We ran PBE on MoCs₂Cl₃Br₃ [R3m] and found that its formation energy from the elements is -1.38 eV atom⁻¹.
We ran PBEsol on MnIn₂F₄ [I4/mmm] and found that its formation energy from the elements is -1.83 eV atom⁻¹.
We ran PBE on Ni₉Y₄Ge₅ [R-3m] and found that its formation energy from the elements is -0.56 eV atom⁻¹.
We ran vdW-DF on TiCoRu3Si10 [R3m] (remark: doubtful: it includes the strain energy of another functional's geometry) and found that its formation energy from the elements is -0.13 eV atom⁻¹.
When Nb₂TaCaO₆ [Amm2] is calculated with r2SCAN (remark: doubtful: it includes the strain energy of another functional's geometry), the formation energy from the elements is -2.50 eV atom⁻¹.
When ZrTe [Fm-3m] is calculated with MACE-MPA-0 (machine-learned potential), the formation energy from the elements is -0.52 eV atom⁻¹.
When CuSrPbO₃ [Imm2] is calculated with PBE+rVV10L (remark: doubtful: it includes the strain energy of another functional's geometry), the formation energy from the elements is -1.53 eV atom⁻¹.
We ran LDA on FeCoB2 [I-4m2] (remark: doubtful: it includes the strain energy of another functional's geometry) and found that its formation energy from the elements is -0.51 eV atom⁻¹.
When SnZrO₄ [Pc] is calculated with PBEsol, the formation energy from the elements is -2.62 eV atom⁻¹.
We ran PBEsol on AlGa₅As₆ [R3] and found that its formation energy from the elements is -0.33 eV atom⁻¹.
When NaCl (Fm-3m) is measured, the formation enthalpy is -411 kJ/mol (298 K, thermochemical table). We ran LDA on NaCl and found that its formation energy from the elements is -2.02 eV atom⁻¹.
We ran PET-MAD-S 1.6 (machine-learned potential) on Al₂Sc₂BN₅ [R3m] and found that its formation energy from the elements is -1.28 eV atom⁻¹.